PET-OMat-S (machine-learned potential) gives Ge5C3 (#8) a volume of 14.8 Å³ per atom. PET-MAD-S 1.6 (machine-learned potential) predicts that intermetallic TiWCu (#129) (+3.6% (110) biaxial strain) has a volume of 15.3 Å³ per atom. HSE06 predicts that Mg2AsP7 (#1) (-2% (001) biaxial strain) has a volume of 19.5 Å³ per atom. r²SCAN gives WCr2 (Fd-3m) a volume of 12.9 Å³ per atom. r²SCAN predicts that the strontium ruthenium oxide SrRu2O6 (#162) (-1.6% (10-10) biaxial strain) has a volume of 13.3 Å³ per atom. HSE06 gives the titanium ruthenium vanadium nitride TiRuV2N4 (#156) a volume of 10.3 Å³ per atom. OFR2 predicts that the barium lanthanum gallium oxide BaLaGa2O6 (#225) has a volume of 12.1 Å³ per atom. r²SCAN predicts that intermetallic TaMnIrAl (#216) (uniaxial strain ∥ [111]: -0.75%) has a volume of 14.0 Å³ per atom. optPBE-vdW gives the cesium copper selenide CsCuSe (#63) (uniaxial strain ∥ [100]: +2.4%) a volume of 37.9 Å³ per atom. r²SCAN gives intermetallic Ru2RhAl3 (#65) a volume of 13.2 Å³ per atom. revPBE0 predicts that Cd4Zn2SeS3Te2 (#5) has a volume of 27.5 Å³ per atom. When PdGe (Pnma) is measured, the volume is 15.75 Å³/atom (diffraction). MACE-MPA-0 (machine-learned potential) predicts that PdGe (P213) has a volume of 16.0 Å³ per atom.